Crystal; Space group; Functional; Calculated bandgap energy [eV]; lab value
ordered In0.5Ga1.5O3; R3m; HSE06+D3; 3.60; In0.5Ga1.5O3 (alloy): band gap 4.55 eV (PLD film)
La16In14SnRuO48; P-1; HSEsol; 2.09; -
CaBeSi2S6; P1; r²SCAN+rVV10; 3.13; -
GdLuAcO3N; Pnma; r²SCAN; 1.77; -
BiAl3Te6; P-31m; DD-r²SCANH with spin-orbit coupling; 1.28; -
Ba24Zr3TcO31F; P4mm; HSE; 2.28; -
RbLaO2; R-3m; HSE; 4.85; -
HgIn2SiSe4S2; P-4; HSE; 1.63; -
Rh2CoSi; Fm-3m; r²SCAN; 0.00; -
Ca2BeN2; I4/mmm; HSE; 2.00; -
Al3VO6; C2/c; r²SCAN+U; 1.77; -
Li3CuO3; P42/mnm; HSE; 2.60; Li3CuO3 (phase not stated): band gap 0.88 eV (298 K, n-type)
FeCo3Ge4; R3; r²SCAN; 0.00; -
Pb2BeSi2O7; C2/c; HSE; 4.51; -
GdWN3; Pna21; r²SCAN; 1.41; -
KCu3S2; Fd-3m; r²SCAN+rVV10; 1.77; KCu3S2 (C2/m): band gap 1.46 eV (powder, UV-vis absorption)